DFT (PBEsol) run on alpha2-trititanium aluminide finished: room-temperature resistivity = 53.7 μΩ-cm [observed: resistivity 118 μΩ cm (295 K)]
DFT (r2SCAN) run on La2Rh4In3 (Cmce, no. 64) finished: room-temperature resistivity = 81.8 μΩ-cm
DFT (PBEsol) run on MgTi4N5 (I4/m, no. 87) finished: room-temperature resistivity = 20.7 μΩ-cm
DFT (r2SCAN) run on Sc5CS4 (I4/m, no. 87) finished: room-temperature resistivity = 24.4 μΩ-cm
DFT (r2SCAN) run on TiNb2C2 (C2/c) finished: room-temperature resistivity = 55.1 μΩ-cm
DFT (r2SCAN) run on ThSbSe (P4/nmm, no. 129) finished: room-temperature resistivity = 20.1 μΩ-cm
DFT (PBEsol) run on Ca2PdGe3 (P6/mmm) finished: room-temperature resistivity = 32.7 μΩ-cm
DFT (r2SCAN) run on BiPtTe (P213) finished: room-temperature resistivity = 34.9 μΩ-cm
DFT (r2SCAN) run on CaMgPd (Pnma) finished: room-temperature resistivity = 9.8 μΩ-cm
DFT (PBEsol) run on YAgBi2 (P4/nmm, no. 129) finished: room-temperature resistivity = 18.9 μΩ-cm
DFT (r2SCAN) run on Ti5VC6 (C2/m) finished: room-temperature resistivity = 21.3 μΩ-cm
DFT (r2SCAN) run on Ti5CN4 (R-3m, no. 166) finished: room-temperature resistivity = 19.2 μΩ-cm
DFT (r2SCAN) run on SmAg2Ge2 (I4/mmm, no. 139) finished: room-temperature resistivity = 16.5 μΩ-cm
DFT (PBEsol) run on KAg3In2 (Cmcm, no. 63) finished: room-temperature resistivity = 40.7 μΩ-cm
DFT (r2SCAN) run on In3Se4 (R-3m, no. 166) finished: room-temperature resistivity = 98.6 μΩ-cm
DFT (r2SCAN) run on Zr2InC MAX phase (P6_3/mmc, no. 194) finished: room-temperature resistivity = 15.2 μΩ-cm
DFT (r2SCAN) run on La3BiSe2 (P-3m1, no. 164) finished: room-temperature resistivity = 46.8 μΩ-cm
DFT (PBEsol) run on ZnIn5S8 (F-43m, no. 216) finished: room-temperature resistivity = 65.6 μΩ-cm
DFT (r2SCAN) run on KCu4Se3 (P4/mmm) finished: room-temperature resistivity = 81.5 μΩ-cm [observed: resistivity 180 μΩ cm (single crystal, 300 K, dc four-probe)]
DFT (r2SCAN) run on Zr2InN MAX phase finished: room-temperature resistivity = 31.5 μΩ-cm
DFT (PBEsol) run on Au3In (Pmmn) finished: room-temperature resistivity = 9.2 μΩ-cm
DFT (r2SCAN) run on Mg2ZnAl3 (R-3m, no. 166) finished: room-temperature resistivity = 8.7 μΩ-cm
DFT (PBEsol) run on PrRu3B2 (P6/mmm, no. 191) finished: room-temperature resistivity = 30.2 μΩ-cm
DFT (r2SCAN) run on PdAu2Pb2 (C2/c, no. 15) finished: room-temperature resistivity = 33.1 μΩ-cm
DFT (r2SCAN) run on SrMgIn3 (I-4m2, no. 119) finished: room-temperature resistivity = 19.0 μΩ-cm
DFT (r2SCAN) run on Sc2ZrN3 (C2/m) finished: room-temperature resistivity = 11.1 μΩ-cm
DFT (r2SCAN) run on Hf4N3 (R-3m, no. 166) finished: room-temperature resistivity = 34.4 μΩ-cm
DFT (r2SCAN) run on LaMgNi2Ge2 (P-3m1, no. 164) finished: room-temperature resistivity = 46.8 μΩ-cm
DFT (r2SCAN) run on KSn2 (P63/mmc) finished: room-temperature resistivity = 41.8 μΩ-cm
DFT (r2SCAN) run on anti-CdI2-type Ti2O (P-3m1) finished: room-temperature resistivity = 19.5 μΩ-cm
DFT (r2SCAN) run on Zr2Ge (I4/mcm, no. 140) finished: room-temperature resistivity = 21.4 μΩ-cm
DFT (PBEsol) run on Sc2TiN3 (P-3m1) finished: room-temperature resistivity = 18.8 μΩ-cm